Calculated properties

DFT (PBE) gives ordered Zr₀.₂₅Ti₀.₇₅Si [Pmmm] (lattice fixed to that of NbTi₃Si₄) a calculated band gap of 0.00 eV.
HSE06@PBE gives Sr₂SnS₄ [Ama2] a calculated band gap of 3.55 eV.
PBE+D3(BJ) gives alpha-tin monoxide [P4/nmm] (+3% biaxial (001) strain at constant perpendicular cell length) a calculated band gap of 0.50 eV. In the lab, unstrained SnO (P4/nmm) shows a band gap of 0.7 eV (indirect, approximate).
DFT-LDA predicts that M'-yttrium tantalate (ε_biax = +3% in the (100) plane) has a calculated band gap of 3.90 eV. Experiment gives unstrained YTaO4 (P2/c) a band gap of 5.1 eV (powder, absorption edge and luminescence excitation).
HSE06 hybrid DFT gives Li₄TiCO₆ [C2] (ε_biax = -1% in the (001) plane) a calculated band gap of 6.16 eV.
PBE+D3(BJ) predicts that gamma-gallium selenide [R3m] (+2% biaxial (0001) strain at constant perpendicular cell length) has a calculated band gap of 0.42 eV. Experiment gives unstrained GaSe (R3m) a band gap of 2.0 eV.
r2SCAN meta-GGA gives ordered PtPdGe₀.₅Si₁.₅ [Pm] (external pressure of 5 GPa) a calculated band gap of 0.00 eV.
DFT (PBEsol) predicts that scandium tantalate [P4̄m2] (external pressure of 10 GPa) has a calculated band gap of 2.45 eV.
DFT (PBE) gives TlGaBi₂ [P4̄m2] (lattice fixed to that of InGaBi₂) a calculated band gap of 0.00 eV.
DFT-LDA predicts that Ni2HgSi [P4/mmm] has a calculated band gap of 0.00 eV.
HSE06 hybrid DFT predicts that aluminum phosphide [P6₃mc] (lattice fixed to that of AlAs) has a calculated band gap of 2.88 eV. As measured, unstrained AlP (phase not stated) has a band gap of 2.45 eV (approximate).
PBE0@PBE predicts that InAl3As4 [Amm2] (-0.5% biaxial strain in the (010) plane) has a calculated band gap of 2.55 eV.
AM05 predicts that Zr₂CN [C2/m] (ε_biax = +2.4% in the (001) plane) has a calculated band gap of 0.00 eV.
GFN1-xTB (tight binding) predicts that monoclinic titanium monoxide [C2/m] (ε_biax = -2% in the (001) plane) (remark: doubtful: it relaxed to a cell whose proportions differ from the given one's by over 8%) has a calculated band gap of 0.00 eV.
HSE06@PBE predicts that ordered Sn₀.₅Si₀.₅O₂ [P2] (uniaxially strained by +3% along [100]) has a calculated band gap of 3.89 eV.
r2SCAN meta-GGA predicts that GeSiN2O [Cm] has a calculated band gap of 4.28 eV.
LAK predicts that NbWO4 [Cmmm] (+1.5% uniaxial strain along [100]) has a calculated band gap of 0.00 eV.
DFT (PBEsol) predicts that BiInSe2Te [R3m] has a calculated band gap of 0.40 eV.
revPBE predicts that RbKCuBr₄ [I4̄m2] (remark: doubtful: the run may have ended in a false, metastable or unconverged electronic or spin state) has a calculated band gap of 0.00 eV.
DFT-LDA predicts that ordered Ba₀.₅Ca₀.₅H₂ [Pmn2₁] has a calculated band gap of 2.24 eV.
HSE06@PBE predicts that calcium selenate [I4₁/a] has a calculated band gap of 5.24 eV.
r2SCAN meta-GGA predicts that LuAP [C2/m] has a calculated band gap of 4.85 eV.
PBE+D3(BJ) gives PtMoS₂Te₂ [P6̄m2] a calculated band gap of 0.00 eV.
optB88-vdW predicts that GaAl₂BN₄ [Pmm2] has a calculated band gap of 2.03 eV.
DFT (PBE) gives Ta₄NbWCN₅ [Pm] (uniaxially strained by +2.25% along [010]) a calculated band gap of 0.00 eV.
DFT (PBEsol) predicts that tetragonal perovskite lead titanate (uniaxially strained by +2.4% along [001]) (remark: doubtful: it relaxed to a cell whose proportions differ from the given one's by over 8%) has a calculated band gap of 1.66 eV.
HSEsol gives Li₂CoMn₃O₈ [R3m] (ε_biax = +1% in the (0001) plane) a calculated band gap of 1.86 eV.
DFT (PBEsol) gives ordered PbHf₀.₅Ti₀.₅O₃ [I4mm] (ε_biax = +1% in the (100) plane) a calculated band gap of 2.19 eV.
DFT (PBEsol) gives cubic perovskite barium titanate a calculated band gap of 1.79 eV. Experimentally, it has a band gap of 3.41 eV (thermal gap from high-temperature equilibrium conductivity (above 600 C), conductivity minimum vs PO2).
HSE06 hybrid DFT gives SrSc₂TiO₆ [P4/mmm] a calculated band gap of 0.89 eV.
DFT (PBEsol) predicts that GeSi2C3 [P3m1] has a calculated band gap of 1.21 eV.
DFT (PBE) predicts that Co3Ni3Sn4TeS3 [Cm] (-2.4% uniaxial strain along [010], other dimensions held) has a calculated band gap of 0.00 eV.